Calculated properties

compound & symmetry & case & method & magnetic moment per atom [μ_B/atom] & lab value \\
\hline
CuZn$_{5}$O$_{6}$ & Cm & - & PBEsol+U & 0.08 & - \\
Cr$_{3}$AuZn$_{2}$ & P$\bar{3}$m1 & - & PBEsol & 1.72 & - \\
Na$_{4}$Cu$_{3}$FeF$_{12}$ & Amm2 & - & PBE+U & 0.20 & - \\
CoFe & R$\bar{3}$m & - & PBEsol & 1.98 & Fe0.5Co0.5 (Pm-3m): saturation moment per atom = 2.42 μB (magnetization) \\
Na4CuPdF8 & P-1 & - & r2SCAN+rVV10 & 0.07 & - \\
Li$_{3}$Fe$_{3}$PdO$_{8}$ & R$\bar{3}$m & - & rSCAN & 1.00 & - \\
Mn$_{2}$CoO$_{3}$ & P$\bar{3}$m1 & - & r²SCAN & 0.00 & - \\
Ir$_{2}$Mn$_{4}$O$_{9}$ & P$\bar{3}$c1 & - & r²SCAN & 1.07 & - \\
MnCoPdFe & P4mm & - & LDA & 1.96 & - \\
Co$_{2}$NiCu & R3m & (10$\bar{1}$0)-plane biaxial strain: +2.4%, cell clamped out of plane & r²SCAN & 1.06 & - \\
LaRu3Pb2 & P6/mmm & at 6 GPa & r²SCAN & 0.22 & - \\
alpha-manganese telluride & P6$_{3}$/mmc & -2% equibiaxial strain in (0001) & PBEsol & 0.00 & - \\
LiNbO3-type nickel titanate & - & - & PBEsol & 0.00 & NiTiO3 (R-3): saturation moment per atom = 0.446 μB (in a saturating field, 1.5 K, pulsed-field magnetisation) \\
MnCuB$_{8}$ & C2/m & under 1.5 GPa pressure & PBEsol & 0.05 & - \\
cobalt aluminide & P$\bar{6}$m2 & - & PBEsol & 0.30 & - \\
Co$_{3}$Fe & Pm$\bar{3}$m & - & PBE & 1.86 & - \\